First-principles data

LiS [P-6m2, no. 187]
functional: TASK
theoretical minimum vertical band gap: 1.687 eV

GaBP2 [P-4m2, no. 115]
functional: GW (G₀W₀@PBE)
theoretical minimum vertical band gap: 1.440 eV

Ag2SiSe3 [P21/c, no. 14], uniaxial strain ∥ [010]: -3.6%, transverse dimensions constant
functional: r2SCAN50
theoretical minimum vertical band gap: 4.536 eV

CsBe4P3 [P4/mmm, no. 123], +2% uniaxial deformation along [100]
functional: DFT (PBEsol)
theoretical minimum vertical band gap: 0.573 eV

YMgNS [R-3m, no. 166]
functional: HSE06+D3(BJ)
theoretical minimum vertical band gap: 3.116 eV
directional harmonic mean hole mass ⟨1/mh*⟩⁻¹: 1.005 mₑ

Na2SrSbF [P4/mmm], on the lattice of Na2SrBiF
functional: DFT (r2SCAN)
theoretical minimum vertical band gap: 1.452 eV

Y2Se3 [R-3m, no. 166], lattice parameters set to Sc2Se3 values
functional: HSE06+D3
theoretical minimum vertical band gap: 2.523 eV

PbGeSTe [Cm, no. 8]
functional: DFT (PBEsol)
theoretical minimum vertical band gap: 0.429 eV

Mg3N2 [P63/mmc]
functional: DFT-LDA
theoretical minimum vertical band gap: 1.438 eV
experimental value: Mg3N2 (Ia-3): band gap = 2.8 eV

GaAl2As3 [C222, no. 21]
functional: hybrid DFT (HSE06)
theoretical minimum vertical band gap: 2.132 eV
directional harmonic mean hole mass ⟨1/mh*⟩⁻¹: 0.218 mₑ

GeSb2S4 [R-3m, no. 166], -2% (0001) biaxial strain
functional: rVV10
theoretical minimum vertical band gap: 0.502 eV

Al3P2As [C222, no. 21]
functional: hybrid DFT (HSE06)
theoretical minimum vertical band gap: 2.190 eV

AgCd2AlSe4 [I-4], at 2 GPa
functional: GLLB-SC
theoretical minimum vertical band gap: 1.869 eV

orthorhombic perovskite BaTiO3, +3% [010]/[001] shear strain
functional: rSCAN
theoretical minimum vertical band gap: 2.986 eV
experimental value: unstrained BaTiO3 (P4mm): smallest direct gap = 3.05 eV (298 K, optical absorption)

ordered Zn0.5Cd0.5P2 [Pc, no. 7]
functional: DFT (r2SCAN)
theoretical minimum vertical band gap: 1.925 eV

Cd2HgSTe2 [Imm2, no. 44]
functional: HISS
theoretical minimum vertical band gap: 1.252 eV
directional harmonic mean hole mass ⟨1/mh*⟩⁻¹: 0.234 mₑ